Cu3Au-type Ir3Nb / r²SCAN / volume 14.9 Å^3/atom; vs expt.: volume 14.75 Å³/atom (diffraction)
Ca2SnSe4 in Pbam / r2SCAN+D3(BJ)-ATM / volume 25.9 Å^3/atom
GeNi2Y in P6_3/mmc, No. 194 / PBEsol / volume 15.8 Å^3/atom
AsIn4P3 in R3m, No. 160 / GFN1-xTB (tight binding) / volume 26.9 Å^3/atom
AgLaTe2 in P2_12_12_1, No. 19 / HSE06 / volume 33.2 Å^3/atom
NiPt5Ti in P4/mmm, No. 123 / r²SCAN / volume 15.5 Å^3/atom
orthorhombic CaGeO3 perovskite / SevenNet-l3i5 (machine-learned potential) / volume 10.8 Å^3/atom; vs expt.: volume 10.32 Å³/atom (diffraction)
AlInPd4Sc6 in I4/mmm, No. 139 / PET-OMat-S (machine-learned potential) / volume 19.3 Å^3/atom